Computed values

At the r²SCAN level, Au4AgSr2Sb3 in P-4m2, No. 115 shows an average DOS within approximately ±0.2 eV of the Fermi level of 0.282 states/eV per atom.
According to r²SCAN, LaEr2Al in P4/mmm has a computed band gap of 0.00 eV.
At the MACE-MPA-0 (machine-learned potential) level, Zn5Cu3 in Cmmm, No. 65 (remark: without LO-TO splitting) shows a top zone-centre optical mode of 185 cm-1.
According to r²SCAN, RhSrO6I in P312, No. 149 has a me* of 0.95 m_e.
At the HSE06 level, NiCo4Sc5 in P4/mmm, No. 123 (+0.8% uniaxial strain along [100]) (remark: doubtful: the cells may be in different spin or electronic states, so their differences needn't come from the stated change) shows an average DOS within approximately ±0.2 eV of the Fermi level of 0.350 states/eV per atom, an electron spin polarization in an energy window around EF of 8.12 %, a largest atomic spin magnetic moment of 1.498 μ_B and an elastic strain energy of 1.675 meV atom⁻¹.
According to LDA, Cs2GeF2Cl4 in I4/mmm, No. 139 (remark: doubtful: it includes the strain energy of another functional's geometry) has a formation enthalpy of -2.05 eV atom⁻¹.
According to PBEsol, CsRb2P in Fm-3m (remark: without LO-TO splitting) has a top zone-centre optical mode of 107 cm-1.
At the AM05 level, SrKSb in P4/nmm, No. 129 shows a computed smallest valence-to-conduction band gap at the same k-point of 1.284 eV.
At the r²SCAN level, Ta2CoAl3 in R-3m (+0.5% uniaxial strain along [11-20]) shows a ⟨ε⊥⟩ of -0.112 %.
According to DD-r2SCANH, Ca2CdAs2 in Cmc21 has a computed band gap of 1.84 eV. When it is measured, the band gap is 1.0 eV (UV/vis absorption).
At the PET-OMat-S (machine-learned potential) level, RuTi3 in Immm, No. 71 shows a polycrystalline shear modulus in the Voigt-Reuss-Hill approximation of 58.42 GPa, a Hill Young's modulus EH of 153.9 GPa, a Hill-averaged Poisson ratio of 0.317, a longitudinal wave speed cL in a polycrystal of 5.819 km s⁻¹, a transverse sound velocity vt of the polycrystalline aggregate of 3.011 km s⁻¹ and a Debye temperature from elastic constants of 400.2 K.
According to GAM, zinc-blende indium monoantimonide (+3.6% uniaxial strain along [110], other dimensions held) (remark: without LO-TO splitting) has a top zone-centre optical mode of 150 cm-1. Measurements on unstrained InSb (zinc blende, F-43m) find a highest zone-centre phonon of 180 cm⁻¹ (Raman spectroscopy).